Crystal  Space group  Case  Method  Remark  Result  measured
NiCa₂Si₂O₇  #113  -  r2SCAN  -  largest local spin magnetic moment μ_spin 1.640 μB  -
Zn₄CdSnO₆  #8  -  HSE06  -  calculated E_g (direct) 2.090 eV  -
BaPbZr2O6  Amm2  -  SevenNet-l3i5 (machine-learned potential)  -  formation enthalpy -2.82 eV/atom  -
ZnNaCO₃F  #187  -  SevenNet-l3i5 (machine-learned potential)  -  formation enthalpy -1.73 eV/atom  -
Ga₂AlN₃  #156  -  r2SCAN  -  atomic volume 11.1 Å³/atom  -
CsCl-type RuSi  Pm-3m  at 4.5 GPa  PBE  -  compression modulus 277 GPa  -
TaZrSi₄  #22  -  PET-OMat-S (machine-learned potential)  -  atomic volume 15.6 Å³/atom  -
Sc2Ge2Te5  P-3m1  +0.75% biaxial strain in the (0001) plane  HSE06  -  calculated E_g (direct) 1.052 eV  -
Zn₃HgSeSTe₂  #8  -  PBEsol  -  atomic volume 25.8 Å³/atom  -
TaPb₂ScO₆  #38  (010) in-plane biaxial strain of +3.6%, no out-of-plane cell relaxation  SevenNet-l3i5 (machine-learned potential)  without LO-TO splitting  highest Γ-point phonon frequency 655 cm-1  unstrained TaPb2ScO6 (Fm-3m): highest zone-centre phonon = 823 cm⁻¹ (single crystal, Raman scattering)
PbHfBa₂O₆  #123  uniaxial strain ∥ [001]: +1.2%  r²SCAN+SOC  -  strain-induced change in total energy 1.580 meV per atom; stress along the uniaxial loading direction (positive for tension) 2.736 GPa  -
Te₂MoO₉  #65  -  PET-OMat-S (machine-learned potential)  -  isotropic shear modulus μ (Hill approximation) 101.1 GPa; E_Hill 243.8 GPa; ν_VRH 0.206; isotropic aggregate V_P 7.726 km s⁻¹; aggregate shear-wave velocity V_S 4.702 km s⁻¹; elastic Debye temperature θ_D 627.3 K  -